{"compound": "HfZrCu2Ga2", "space_group": "P-6m2", "method": "r²SCAN+SOC", "calculated band gap [eV]": 0.00}
{"compound": "As2S2Se", "space_group": "R-3m", "system": "+0.75% isotropic strain within the (0001) plane", "method": "SOGGA", "mean electron effective mass [m_e]": 0.17}
{"compound": "Mn2AlB2 MAB phase", "space_group": "Cmmm", "measured": "a = 2.923, b = 11.07, c = 2.899 Å (powder X-ray diffraction, on the paper's own axes)", "method": "r2SCAN", "lattice constant a [Å]": 2.868, "lattice constant b [Å]": 11.04, "lattice constant c [Å]": 2.813, "density [g/cm³]": 5.909, "mean distance to the nearest neighbour [Å]": 1.994, "shortest distance from B to its first shell of neighbours [Å]": 1.741}
{"compound": "Cd4STe3", "space_group": "R3m", "method": "Stillinger-Weber (force field)", "bulk modulus [GPa]": 47}